Computed values

Formula & Symmetry & System & Method & Remark & Result & experimental value \\
\hline
trigonal InAl2P3 & No. 156 & - & PBEsol & - & electron effective mass 0.34 mₑ & - \\
orthorhombic Ge2N2O & No. 44 & uniaxial [010] strain of +3%, laterally clamped & PBEsol+D3(BJ) & - & electron effective mass 0.33 mₑ & - \\
Fe3Co & Cmmm & +3% uniaxial strain along [010] & LDA & - & N(E) within ~0.2 eV of E_F 0.813 states/eV per atom; average Fermi velocity 3.220 10⁵ m/s; spin polarization near the Fermi level -22.66 %; largest single-site spin moment (m_max) 2.531 Bohr magnetons & - \\
beta-GaS & - & at the lattice parameters of GaSe & PBE+D3(BJ) & - & calculated minimum vertical band gap 0.881 eV & unstrained GaS (P63/mmc): smallest direct gap 2.92 eV (modulated reflectance at room temperature) \\
hexagonal MgS & No. 186 & 1.5 GPa & PBEsol & - & static dielectric constant 6.5 & MgS (rock salt, Fm-3m) at ambient pressure: static permittivity 11 \\
orthorhombic CdHg2ZnS4 & No. 38 & under biaxial strain of +3% in the (100) plane & PBEsol & - & energy relative to the unstrained structure 12.74 meV per atom; average of the two in-plane principal stresses (tension taken as positive) 2.966 GPa & - \\
rhombohedral In2Al3PSb4 & No. 160 & - & PW91 & - & mean atomic volume 30.9 Å3/atom & - \\
InScAsCl & R3m & on the lattice of InGaAsCl & r2SCAN & doubtful & directionally averaged hole effective mass (harmonic mean) 2.374 mₑ & - \\
cubic BaSnO3 & Pm-3m & -1.5% uniaxial strain along [110] & PBEsol & - & mean atomic volume 13.9 Å3/atom & unstrained BaSnO3 (Pm-3m): volume 13.87 Å³/atom (diffraction) \\
Mg & Fm-3m & - & PBE+SOC & - & C44 24.73 GPa; Poisson's ratio (Voigt–Reuss–Hill average) 0.300; aggregate compressional wave velocity V_P 5.786 km s⁻¹; polycrystalline transverse sound velocity 3.094 km s⁻¹; θ_D from elastic constants 362.3 K & Mg (P63/mmc): longitudinal speed of sound 5790 m/s (ultrasonic), transverse speed of sound 3.05 km/s (polycrystal, 295 K), Debye temperature 400 K (calorimetric, low-temperature limit); Mg (hcp, P63/mmc): Poisson's ratio 0.28 (298 K) \\
hexagonal Y4P2Te3 & No. 187 & - & LDA & - & mean atomic volume 28.4 Å3/atom & - \\
Cu2FeSnS4 & Fmm2 & +3% biaxial strain in the (001) plane, other dimensions held & PBE & doubtful & energy relative to the unstrained structure 15.42 meV per atom & - \\
Fe3Ni & P4/mmm & - & r2SCAN & - & N(E) within ~0.2 eV of E_F 0.613 states/eV per atom; average Fermi velocity 3.764 10⁵ m/s; spin polarization near the Fermi level -56.28 %; largest single-site spin moment (m_max) 2.901 Bohr magnetons & - \\
orthorhombic Ni2LiAg3H4 & No. 38 & - & r2SCAN & doubtful: it includes the strain energy of another functional's geometry & ΔH_f 0.11 eV per atom & - \\
monoclinic SnMoTe4 & No. 10 & - & r2SCAN+rVV10 & - & N(E) within ~0.2 eV of E_F 0.587 states/eV per atom & - \\
orthorhombic InGa2As2Sb & No. 44 & - & r2SCAN+rVV10 & - & mean atomic volume 26.2 Å3/atom & - \\
tetragonal VFeF6 & No. 132 & - & PBE+U & - & magnetization M 0.38 μB per atom & - \\
rhombohedral ZrGeO4 & No. 166 & [1-100], [0001] shear strain component = +2.4% & r2SCAN & - & electron effective mass 0.73 mₑ & - \\
trigonal TaSiC2 & No. 156 & - & PET-OMat-S (machine-learned potential) & - & lowest ω_opt(Γ) (< 0 if imaginary) 35.12 cm^-1 & - \\
BN & - & sheet & LAK & - & EA 0.99 eV & - \\
WS2 & - & 2D slab & PBEsol & - & lowest ω_opt(Γ) (< 0 if imaginary) 295.5 cm^-1 & - \\
SnSeO4 & Pnma & - & PBEsol & without LO-TO splitting & maximum zone-center phonon frequency (no LO-TO splitting) 883 cm^-1 & - \\
Cu2CoSiS4 & I-42m & - & LAK & - & largest single-site spin moment (m_max) 2.424 Bohr magnetons & - \\
orthorhombic InGaSb2 & No. 46 & - & PET-MAD-S 1.6 (machine-learned potential) & - & compression modulus 44 GPa & - \\